WC gives MoP (P-6m2) (+1.2% biaxial strain in the (0001) plane) a mean density of states in a window of roughly ±0.2 eV centred on E_F of 0.415 states/eV per atom and an average electron speed at the Fermi level of 5.921 10⁵ m/s.
In experiments on Ag (Fm-3m), the Debye temperature is 225 K (bulk). DFT (PBEsol) gives Ag (Fm-3m) a θ_D from elastic constants of 235.7 K.
DFT (PBE) predicts that SnTiSr₂O₆ (Pmm2, #25) has a volume per atom of 13.1 Å3/atom.
optB86b-vdW predicts that Hf₂CaPbO₆ (P4/mmm, #123) has a calculated minimum direct energy gap of 3.519 eV.
SevenNet-l3i5 (machine-learned potential) predicts that YNaOS (P3m1) (on the lattice of YAgOS) has a lowest q = 0 optical phonon frequency ν_opt (minus sign if imaginary) of -212.9 1/cm.
DFT (PBE) gives Sn₂In₃Ag₃ (Pmm2, #25) (2 GPa) a volume per atom of 23.1 Å3/atom.
DFT (PBEsol) gives MgZn3O4 (P3m1) (-1% uniaxial strain along [0001]) a volume per atom of 11.8 Å3/atom.
DFT (PBEsol) gives BiLiSeTe (Pmn2₁, #31) a distance from bismuth to the furthest atom in its first coordination sphere of 3.482 Å.
DFT-LDA gives ZnMnTe₂ (P6̄m2, #187) a mean density of states in a window of roughly ±0.2 eV centred on E_F of 0.547 states/eV per atom, an average electron speed at the Fermi level of 2.377 10⁵ m/s, a spin polarisation in the vicinity of the Fermi level of -16.12 % and a maximum local spin moment of 3.950 Bohr magnetons.
PET-OMAD-S (machine-learned potential) gives B2 AgMg (Pm3̄m, #221) (uniaxially strained by +3% along [110]) (remark: without LO-TO splitting) a highest optical phonon frequency at Γ of 216 1/cm.
revPBE gives SnTiCaBaO₆ (I4̄, #82) an electron effective mass of 0.63 m₀.
EAM (force field) predicts that L12 Au₃Cu (remark: without LO-TO splitting) has a highest optical phonon frequency at Γ of 155 1/cm.
DFT (PBE) predicts that GaInO₃ (R3c, #161) has a formation enthalpy of -1.66 eV per atom.
PBEsol+SOC gives a 2D sheet of ScGe₂SbS₅ (isotropic in-plane strain of +1%) (remark: doubtful) an ionization potential (IP) of 6.47 eV.
r2SCAN meta-GGA gives CrSO4 (Pnma) a maximum local spin moment of 3.760 Bohr magnetons.
DFT (PBEsol) gives ordered ZnTe₀.₇₅S₀.₂₅ (Cm, #8) (uniaxially strained by +1% along [010]) a lattice parameter a of 15.41 Å, a unit-cell parameter b of 4.209 Å, a c of 7.165 Å, a calculated density of 5.453 g/cm³, a mean nearest-neighbor separation of 2.482 Å and a minimum first-shell distance around S of 2.365 Å.
DFT-LDA gives PbTaCSn (R3m, #160) a volume per atom of 20.6 Å3/atom.
As measured, GaP (F-43m) has a transverse speed of sound of 3.75 km/s and a Debye temperature of 446 K (300 K). DFT (PBE) gives hexagonal GaP a S-wave velocity of the polycrystalline material of 3.551 km s⁻¹ and a θ_D from elastic constants of 425.3 K.
DFT (PBE) predicts that B2 WTa has a mean density of states in a window of roughly ±0.4 eV centred on E_F of 0.717 states/eV per atom and an energy relative to the ordered Cmmm structure of -35.56 meV per atom.
HSEsol gives double perovskite MoNiBa₂O₆ (Fm3̄m, #225) (remark: not the ground state) a calculated band-gap energy of 3.24 eV.
DFT (PBEsol) predicts that Al₃Mg (Cmmm, #65) has a volume per atom of 17.5 Å3/atom.
In the lab, Sc2O3 (Ia-3) shows a highest zone-centre phonon of 669 cm⁻¹ (powder, Raman). PET-OMAD-S (machine-learned potential) gives Sc₂O₃ (R3̄c, #167) (remark: without LO-TO splitting) a highest optical phonon frequency at Γ of 634 1/cm.
rev-vdW-DF2 predicts that GeBi₄Te₇ (P3̄m1, #164) (shear strain of +2.25% between the [112̄0] and [11̄00] directions) has a hole conductivity effective mass (directional harmonic mean) of 0.085 m₀, a strain-induced change in total energy of 1.477 meV per atom and a shear stress σ_s of 0.634 GPa.
PET-OMat-S+D3(BJ) (machine-learned potential) gives Bi₃Nb₂Ta (Cm, #8) a shear modulus (VRH average) of 40.05 GPa, a Young's modulus E in the Hill approximation of 108.6 GPa, a Voigt-Reuss-Hill Poisson ratio ν_VRH of 0.356, a longitudinal wave speed c_L in a polycrystal of 3.823 km s⁻¹, a S-wave velocity of the polycrystalline material of 1.810 km s⁻¹ and a θ_D from elastic constants of 214.8 K.
MS2 gives Al₂ScSb₃ (P6̄m2, #187) a mean density of states in a window of roughly ±0.2 eV centred on E_F of 0.422 states/eV per atom.
As measured, unstrained CaO (phase not stated) has a smallest direct gap of 6.93 eV (85 K, from exciton states). HSE06 hybrid DFT gives CaO (Fm3̄m, #225) (in the SrO lattice) a calculated minimum direct energy gap of 4.537 eV.
MACE-MPA-0 (machine-learned potential) predicts that NiLaSi (I4₁md, #109) has a volume per atom of 20.5 Å3/atom.
r2SCAN meta-GGA predicts that omega-phase Nb has a lowest q = 0 optical phonon frequency ν_opt (minus sign if imaginary) of -162.5 1/cm.
In the lab, La2Co3 (Cmce) shows an ordered moment of 0.35 μB (powder, for Co, neutron diffraction). r2SCAN meta-GGA gives La2Co3 (Cmce) a mean density of states in a window of roughly ±0.2 eV centred on E_F of 0.888 states/eV per atom, a spin polarisation in the vicinity of the Fermi level of -28.41 % and a maximum local spin moment of 1.578 Bohr magnetons.
DFT-LDA gives ZnMn₂S₃ (Immm, #71) (uniaxially strained by +4.5% along [001]) (remark: not the ground state) a net spin moment of 1.37 Bohr magnetons per atom.
DFT (PBEsol) predicts that TaNbGe2Si4 (Pmmm) (at 2.5 GPa) has a volume per atom of 15.6 Å3/atom.
DFT-LDA gives Ti₂PbBaO₆ (P4/mmm, #123) a calculated density of 7.386 g/cm³, a mean nearest-neighbor separation of 2.114 Å, a lattice parameter a of 3.923 Å, a c of 7.832 Å and a mean Ti-site bond distance (CN = 6) of 1.960 Å.